crystal	space group	functional	result	lab value
beta-Zn₂BaAs₂	-	r2SCAN	highest vibration at Γ, without the longitudinal shift 214 cm⁻¹; lowest optical vibration 63 cm⁻¹; frequency of Ba in step with its own copies 58 cm⁻¹	-
KNO₂	P2₁/c	r2SCAN	highest vibration at Γ, without the longitudinal shift 1358 cm⁻¹; strongest Raman line between 120 and 400 cm⁻¹ 139 cm⁻¹; scattering efficiency of the strongest Raman line between 120 and 400 cm⁻¹ 66.8 10⁻⁹ per cm and steradian; scattering efficiency of all the Raman lines between 120 and 400 cm⁻¹, longitudinal ones aside 238.1 10⁻⁹ per cm and steradian; share of the strongest Raman line between 120 and 400 cm⁻¹ in the spectrum's area 17 %	-
GeBrF	P2₁2₁2₁	r2SCAN+rVV10	highest vibration at Γ, without the longitudinal shift 439 cm⁻¹; strongest Raman line between 120 and 400 cm⁻¹ 199 cm⁻¹; scattering efficiency of the strongest Raman line between 120 and 400 cm⁻¹ 1089.3 10⁻⁹ per cm and steradian; scattering efficiency of all the Raman lines between 120 and 400 cm⁻¹, longitudinal ones aside 1600.9 10⁻⁹ per cm and steradian; share of the strongest Raman line between 120 and 400 cm⁻¹ in the spectrum's area 38 %	-
NaBC₄O₈	Cmcm	r2SCAN	highest vibration at Γ, without the longitudinal shift 1838 cm⁻¹; strongest Raman line between 120 and 400 cm⁻¹ 138 cm⁻¹; scattering efficiency of the strongest Raman line between 120 and 400 cm⁻¹ 36.7 10⁻⁹ per cm and steradian; scattering efficiency of all the Raman lines between 120 and 400 cm⁻¹, longitudinal ones aside 113.1 10⁻⁹ per cm and steradian; share of the strongest Raman line between 120 and 400 cm⁻¹ in the spectrum's area 10 %	-
AlAg₂BS₄	I4̄	r2SCAN	highest vibration at Γ, without the longitudinal shift 603 cm⁻¹; frequency of the strongest infrared line 603 cm⁻¹; share of the strongest infrared line in the strength of all 40 %; strength of the strongest infrared line 1276 km/mol per formula unit; strength per volume of all the infrared lines 21.63 km/mol per Å³	-
orthorhombic PbF₂	-	r2SCAN	highest vibration at Γ, without the longitudinal shift 357 cm⁻¹; strongest Raman line between 120 and 400 cm⁻¹ 177 cm⁻¹; scattering efficiency of the strongest Raman line between 120 and 400 cm⁻¹ 92.6 10⁻⁹ per cm and steradian; scattering efficiency of all the Raman lines between 120 and 400 cm⁻¹, longitudinal ones aside 226.5 10⁻⁹ per cm and steradian; share of the strongest Raman line between 120 and 400 cm⁻¹ in the spectrum's area 31 %	PbF2 (Fm-3m): highest zone-centre phonon 257 cm⁻¹ (300 K, Raman scattering)
BaAg2Ge2	I4/mmm	r2SCAN	highest vibration at Γ, without the longitudinal shift 198 cm⁻¹; lowest optical vibration 49 cm⁻¹; frequency of Ba in step with its own copies 92 cm⁻¹	-
SrB₂S₄	R3̄	r2SCAN	highest vibration at Γ, without the longitudinal shift 948 cm⁻¹; scattering efficiency of the strongest Raman line between 120 and 400 cm⁻¹ 133.5 10⁻⁹ per cm and steradian; scattering efficiency of all the Raman lines between 120 and 400 cm⁻¹, longitudinal ones aside 492.9 10⁻⁹ per cm and steradian; share of the strongest Raman line between 120 and 400 cm⁻¹ in the spectrum's area 9 %	-